First-principles data

Q: What does DFT (PBE) give for tetragonal CeRu2Si2 (cerium ruthenium silicide) [I4/mmm, #139] (remark: without LO-TO splitting)?
A: The highest zone-center phonon is 386 cm-1.

Q: What does DFT (PBE) give for RuRe4 [I4/mmm] (at 3 GPa)?
A: The volume is 14.6 Å³/atom.

Task: estimate the HSE06 hybrid DFT result for rock salt SrS.
Answer: theoretical smallest direct gap 4.013 eV
Measurements on it find a smallest direct gap of 4.83 eV (NaCl type, single crystal, 2 K, direct gap at X point).

Task: estimate the GFN1-xTB (tight binding) result for rock salt TiC (remark: without LO-TO splitting).
Answer: highest zone-center phonon 380 cm-1

Task: estimate the LAK result for tetragonal KMgSb (potassium magnesium antimonide) [P4/nmm, #129].
Answer: volume 32.3 Å³/atom
As measured, it has a volume of 31.65 Å³/atom (diffraction).

Q: What does CHGNet 0.3.0 (machine-learned potential) give for monoclinic In3Al5Sb8 (indium aluminum antimonide) [Cm, #8] (+3% biaxial strain in the (010) plane)?
A: The energy relative to the unstrained cell is 4.958 meV/atom and the mean in-plane stress, positive in tension is 0.879 GPa.

Task: estimate the DFT (PBE) result for tetragonal WIrO4 (tungsten iridium oxide) [P-42_1m, #113].
Answer: theoretical band gap 0.00 eV

Q: What does DFT (PBEsol) give for Sr2SbF [P4/mmm]?
A: The volume is 28.7 Å³/atom.

Q: What does DFT (PBEsol) give for monoclinic Hf2TiVO8 (hafnium titanium vanadium oxide) [Cm, #8] (-0.75% uniaxial strain along [001])?
A: The magnetic moment is 0.08 μB/atom.

Q: What does r2SCAN meta-GGA give for K2Na2H4SeS3 [Cm] (+6.75% shear strain between [100] and [010])?
A: The electron effective mass is 0.37 m_e.

Q: What does SevenNet-l3i5 (machine-learned potential) give for hexagonal K3Sb (potassium antimonide) [P6_3/mmc, #194] (remark: without LO-TO splitting)?
A: The highest zone-center phonon is 123 cm-1.

Q: What does PET-OMat-S+D3(BJ) (machine-learned potential) give for rhombohedral Sc3In2N5 (scandium indium nitride) [R-3m, #166]?
A: The bulk modulus is 187 GPa.

Q: What does DFT (PBE) give for orthorhombic MoZrPBr [Pmm2, #25]?
A: The volume is 21.6 Å³/atom.

Task: estimate the r2SCAN meta-GGA result for rhombohedral SnGeSi12 [R3m, #160] (+1.5% biaxial strain in the (0001) plane).
Answer: volume 21.8 Å³/atom

Task: estimate the HSE06@PBE result for Y3TlZnP4 [P-43m] (-1.6% biaxial strain in the (001) plane).
Answer: theoretical smallest direct gap 2.178 eV

Q: What does LAK give for beta-tridymite SiO2 [P63/mmc] (-3% biaxial strain in the (11-20) plane)?
A: The theoretical smallest direct gap is 5.437 eV.
When unstrained SiO2 (P42/mnm) is measured, the optical gap is 8.75 eV (single crystal, 290 K, optical absorption threshold).

Task: estimate the WC result for orthorhombic NbP (niobium phosphide) [Pnma, #62] (+3.6% biaxial strain in the (100) plane, other dimensions held).
Answer: density of states within about 0.2 eV of the Fermi level 0.442 states/eV per atom

Q: What does mBJ give for ZrSi4GeN8 [I-4] (-0.8% biaxial strain in the (001) plane)?
A: The theoretical smallest direct gap is 3.666 eV.

Q: What does DFT (PBE) give for trigonal Ge3Sn [P3m1, #156]?
A: The formation energy is 0.05 eV/atom.

Q: What does MACE-MPA-0 (machine-learned potential) give for monoclinic Li4CuFeO4 (lithium copper iron oxide) [P2/m, #10]?
A: The bulk modulus is 76 GPa.

Q: What does B3PW91 give for orthorhombic AlNbTe4 (aluminum niobium telluride) [I222, #23] (+6.75% shear strain between [010] and [001])?
A: The theoretical band gap is 1.43 eV.

Q: What does DFT (PBEsol) give for tetragonal intermetallic Ti2WMoAl12 [P4/mmm, #123]?
A: The density of states within about 0.4 eV of the Fermi level is 0.355 states/eV per atom.

Task: estimate the RPBE result for Mn5Si3 [P63/mcm] (+2% uniaxial strain along [11-20]).
Answer: density of states within about 0.4 eV of the Fermi level 1.159 states/eV per atom

Task: estimate the PW91 result for Janus SnSSe [P3m1].
Answer: theoretical band gap 0.72 eV
Experimentally, SnSSe (alloy, P-3m1) has a band gap of 1.59 eV (nanostructure, diffuse reflectance).